LaNbCo4 in F-43m by RPA@r2SCAN → heat of formation 0.19 eV atom⁻¹
trigonal RuCo2NiAl2 in P3m1, no. 156, under 5 GPa pressure by DFT (r2SCAN) → magnetic moment per atom 0.41 Bohr magnetons per atom
orthorhombic NiSiS in Pca2_1, no. 29, at the lattice parameters of PtSiS by DFT (r2SCAN) → average electron effective mass 0.24 m₀
monoclinic Zn2GaAl in C2/m, no. 12 by r2SCAN-L (remark: doubtful: it includes the strain energy of another functional's geometry) → heat of formation 0.08 eV atom⁻¹
SrMg2Cu2 in I4/mmm by DFT (r2SCAN) → bulk modulus 47 GPa
monoclinic Fr4Mg2Se3O in Cm, no. 8 by DFT (PBEsol) → heat of formation -1.30 eV atom⁻¹
tetragonal ZrIr6Al in P4/mmm, no. 123, uniaxial strain ∥ [001]: +1% by DFT (PBEsol) → V/N 14.6 Å^3/atom
TiTaRh5Pt in Pmm2 by hybrid DFT (HSE06) → bulk modulus 282 GPa
orthorhombic MnFe3PdPt5 in Pmm2, no. 25 by DFT (r2SCAN) (remark: not the ground state) → magnetic moment per atom 1.63 Bohr magnetons per atom
PtSSe in P3m1, +0.5% uniaxial strain along [11-20] by r2SCAN+D3(BJ) → mean strain normal to the load axis -0.262 %
tetragonal PtNi2Si in I-4m2, no. 119, at the lattice parameters of PtNi2Ga by DFT (r2SCAN) → magnetic moment per atom 0.00 Bohr magnetons per atom
tetragonal Ba2FeIr4Ge3 in P-4m2, no. 115 by DFT (PBEsol) → electronic DOS in a window of about ±0.2 eV centered on the Fermi energy 0.626 states/eV per atom, spin polarization ratio near the Fermi energy -37.98 %, maximum spin magnetic moment on a single atom 2.896 Bohr magnetons
hexagonal Ca2PdCuP2 in P-6m2, no. 187, +2% (0001) biaxial strain by M06-SX → electronic DOS in a window of about ±0.2 eV centered on the Fermi energy 0.131 states/eV per atom
cubic NbIr4Al in F-43m, no. 216 by DFT (r2SCAN) → density ρ 15.52 g cm⁻³, mean distance to the closest neighbouring atom 2.701 Å, lattice constant a 7.245 Å, mean distance between the iridium site and the 6 closest atoms 2.562 Å
K2GeBr6 in I4/m by DFT (r2SCAN) → E_onset (α = 10 μm⁻¹) 2.389 eV, R(589 nm) 14.36 %, RI at 589 nm 2.164, extinction coefficient at 589 nm 0.312, RI at 193 nm 2.392, extinction coefficient at 193 nm 0.532
cubic Mo3As in Pm-3n, no. 223 by DFT (PBEsol) → heat of formation -0.07 eV atom⁻¹
orthorhombic W3MoN4 in Fmm2, no. 42 by DFT (r2SCAN) → lattice constant a 5.722 Å, unit-cell parameter b 11.53 Å, lattice constant c 9.920 Å, density ρ 14.28 g cm⁻³, mean distance to the closest neighbouring atom 2.177 Å
trigonal Ta2TiSiC4 in P3m1, no. 156, P3m1 site ordering, fraction of unlike pairs = 20% by DFT (r2SCAN) → V/N 12.9 Å^3/atom
tetragonal MnPd6In in P4/mmm, no. 123 by PBEsol+DMFT → largest long-lived d-shell local moment in the paramagnetic state 4.055 Bohr magnetons, instantaneous d-shell moment (maximum over sites) 4.145 Bohr magnetons
ZrCo2Ga Heusler alloy by DFT (LDA) → electronic DOS in a window of about ±0.2 eV centered on the Fermi energy 0.937 states/eV per atom, avg. Fermi velocity v_F 2.440 10⁵ m/s
tetragonal USn3 in P4/mmm, no. 123, +3% (110) biaxial strain by DFT (PBEsol) → electronic DOS in a window of about ±0.4 eV centered on the Fermi energy 1.698 states/eV per atom, energy relative to the unstrained structure 20.92 meV per atom, ⟨σ_∥⟩ (tension positive) 4.413 GPa
tetragonal BeO in P4_2/mnm, no. 136 by LDA (VWN) → computed minimum vertical band gap 7.241 eV; vs experimental value: BeO (P63mc): band gap = 10.6 eV
wurtzite-stannite Cu2CdGeS4 in Pmn21, +0.8% uniaxial strain along [001] by DFT (r2SCAN) → V/N 19.9 Å^3/atom; vs experimental value: unstrained Cu2CdGeS4 (Pmn21): volume = 19.85 Å³/atom (diffraction)
hexagonal SiO2 in P6_322, no. 182, uniaxial strain ∥ [0001]: -0.8% by hybrid DFT (HSE06) → computed minimum vertical band gap 7.341 eV, energy relative to the unstrained structure 0.773 meV per atom, tension-positive uniaxial stress -1.829 GPa; vs experimental value: unstrained SiO2 (P42/mnm): optical gap = 8.75 eV (single crystal, 290 K, optical absorption threshold)